Task: estimate the MACE-MPA-0 (machine-learned potential) result for WMoO6 (P4mm) (+1% biaxial strain in the (001) plane).
Answer: atomic volume 14.7 A^3/atom

Q: What does PET-MAD-S 1.6 (machine-learned potential) give for tetragonal NiFeMn$_2$ (P4/mmm) (+1.5% (100) biaxial strain, out-of-plane dimension fixed)?
A: The strain energy is 8.235 meV atom⁻¹ and the mean in-plane stress σ$_∥$ (positive = tensile) is 8.326 GPa.

Task: estimate the DFT-PBEsol result for trigonal AgKF$_2$ (P$\bar{3}$m1).
Answer: calculated smallest valence-to-conduction band gap at the same k-point 1.801 eV

Q: What does MS2 give for Ag4AsH (R-3m)?
A: The near-Fermi-level density of states (DOS, window half-width ≈ 0.2 eV) is 0.330 states/eV per atom.

Q: What does DFT (LDA) give for monoclinic Sn$_2$OF$_2$ (C2/m) ((001)-plane biaxial strain: +0.5%)?
A: The atomic volume is 17.0 A^3/atom.
In experiments on unstrained Sn2OF2 (C2/m), the volume is 18.87 Å³/atom (diffraction).

Q: What does SevenNet-l3i5 (machine-learned potential) give for tetragonal CuAgAl$_2$Cl$_8$ (P$\bar{4}$)?
A: The isotropic shear modulus μ (Hill approximation) is 3.01 GPa, the E$_{VRH}$ is 8.07 GPa, the elastic stiffness coefficient c$_{11}$ is 11.18 GPa, the elastic stiffness coefficient c$_{12}$ is 4.20 GPa, the elastic stiffness coefficient c$_{13}$ is 9.68 GPa and the elastic stiffness coefficient c$_{33}$ is 18.10 GPa.

Q: What does DFT-PBEsol give for a nanosheet of MoWSe$_4$ (ε = +2.4% along the shortest lattice translation, zero transverse strain)?
A: The average nearest-neighbor distance is 2.518 angstrom, the separation of the outermost nuclei along the surface normal is 3.310 angstrom, the shortest center-to-vertex distance in the W coordination polyhedron is 2.516 angstrom and the longest W–neighbour distance in the first coordination sphere is 2.536 angstrom.

Q: What does PET-MAD-S 1.6 (machine-learned potential) give for orthorhombic TiZrHf$_2$N$_4$ (Pmm2) ((001)-plane biaxial strain: +1%)?
A: The strain energy is 3.080 meV atom⁻¹ and the mean in-plane stress σ$_∥$ (positive = tensile) is 4.293 GPa.

Task: estimate the DFT (r2SCAN) result for MgAgAs-type NiLuSb.
Answer: ΔE$_f$ -0.96 eV per atom

Task: estimate the DFT-PBEsol result for C15 Cu$_2$Mg (under 5 GPa pressure).
Answer: atomic volume 13.3 A^3/atom
In the lab, Cu2Mg (Fd-3m) at ambient pressure shows a volume of 14.42 Å³/atom (diffraction).

Task: estimate the PET-OMAD-S (machine-learned potential) result for tetragonal InBP$_2$ (P$\bar{4}$m2).
Answer: ΔE$_f$ 0.03 eV per atom

Task: estimate the RPBE result for Sr4Te3Se (Pm-3m) (remark: doubtful: it includes the strain energy of another functional's geometry).
Answer: ΔE$_f$ -1.75 eV per atom

Q: What does DFT-PBEsol give for tetragonal SnO$_2$ (P4$_2$/nmc)?
A: The calculated E$_g$ is 0.89 eV.
Experiment gives SnO2 (tetragonal, P42/mnm) a band gap of 3.6 eV.

Q: What does DFT-PBE give for tetragonal V$_2$N (P4$_2$/mnm)?
A: The atomic volume is 10.7 A^3/atom.

Q: What does DFT-PBE give for trigonal InScN$_2$ (P3m1)?
A: The elastic stiffness coefficient c$_{33}$ is 162.4 GPa and the elastic stiffness coefficient c$_{44}$ is 47.09 GPa.

Task: estimate the rev-vdW-DF2 result for hexagonal ReNbS$_4$ (P$\bar{6}$m2).
Answer: length of lattice vector a 3.280 angstrom, lattice parameter c 11.80 angstrom, density ρ 6.154 g/cc and average nearest-neighbor distance 2.436 angstrom

Q: What does EAM (force field) give for Au3Fe (C2/m) (remark: without LO-TO splitting)?
A: The maximum zone-center phonon frequency (no LO-TO splitting) is 185 cm⁻¹.

Q: What does revPBE+D3(BJ) give for a sheet of BiSbSTe2 (remark: doubtful)?
A: The E$_{vac}$ − E$_{VBM}$ is 4.79 eV.

Task: estimate the SevenNet-0 (machine-learned potential) result for tetragonal MnNi$_4$Ge$_3$ (I4/mmm) (remark: without LO-TO splitting).
Answer: maximum zone-center phonon frequency (no LO-TO splitting) 252 cm⁻¹

Task: estimate the DFT (LDA) result for tetragonal Zn$_3$Ca$_2$Ba$_2$HgO$_8$ (P4/mmm).
Answer: ΔE$_f$ -2.30 eV per atom

Q: What does DFT-PBE give for tetragonal Co$_9$Nb$_2$Zr (I4/mmm)?
A: The atomic volume is 12.6 A^3/atom.

Task: estimate the PBE+D3(BJ) result for orthorhombic Sb$_2$Se$_3$ (Pnma).
Answer: atomic volume 26.4 A^3/atom
In the lab, it shows a volume of 27.09 Å³/atom (diffraction).

Task: estimate the DFT-PBEsol result for tetragonal CrZrHfN$_3$ (I4mm).
Answer: near-Fermi-level density of states (DOS, window half-width ≈ 0.2 eV) 0.352 states/eV per atom, spin polarization P close to the Fermi level 5.76 %, highest spin magnetic moment among all atomic sites 2.534 μ_B, Drude plasma energy ħω_p averaged over directions 6.082 eV, intraband plasma energy for polarisation parallel to the basal plane 7.007 eV and ω$_p$ ∥ c 3.576 eV

Task: estimate the DFT-PBE result for rhombohedral GaAl$_3$S$_6$ (R3) (+2.25% uniaxial deformation along [0001], cell otherwise fixed).
Answer: strain energy 4.638 meV atom⁻¹ and axial stress under uniaxial loading (tensile positive) 3.656 GPa

Task: estimate the MACE-MPA-0 (machine-learned potential) result for rhombohedral FePt (R$\bar{3}$m) (-3% (0001) biaxial strain, out-of-plane dimension fixed) (remark: not the ground state).
Answer: strain energy 36.02 meV atom⁻¹ and mean in-plane stress σ$_∥$ (positive = tensile) -15.25 GPa

Q: What does HSE06@PBE give for a nanosheet of GaSbSeTe$_2$ (remark: doubtful)?
A: The E$_{vac}$ − E$_{VBM}$ is 5.43 eV.

Task: estimate the MACE-MPA-0 (machine-learned potential) result for cubic OsHf (Pm$\bar{3}$m) ((111)-plane biaxial strain: +1%).
Answer: lowest optical phonon frequency at Γ (imaginary shown as negative) 128.9 cm⁻¹

Task: estimate the hybrid DFT (HSE06) result for tetragonal ScSi$_2$NbO$_8$ (I$\bar{4}$m2).
Answer: calculated smallest valence-to-conduction band gap at the same k-point 4.599 eV

Task: estimate the MS2 result for a nanosheet of MoNbS$_4$.
Answer: work function 6.16 eV

Task: estimate the r²SCAN+D3(BJ) result for TlAuNP (R3m) (at 3 GPa).
Answer: electronic DOS g(E$_F$) 0.598 states/eV per atom

Task: estimate the DFT-PBE result for tetragonal NiIrMn$_6$N$_2$ (P4/mmm) (under 5 GPa pressure).
Answer: near-Fermi-level density of states (DOS, window half-width ≈ 0.2 eV) 1.126 states/eV per atom

Q: What does DFT-PBEsol give for tetragonal Ti$_2$LaNaO$_6$ (P4/mmm) (+3.38% [110]/[001] shear strain) (remark: doubtful)?
A: The orientationally averaged effective hole mass (harmonic average) is 1.211 m_e.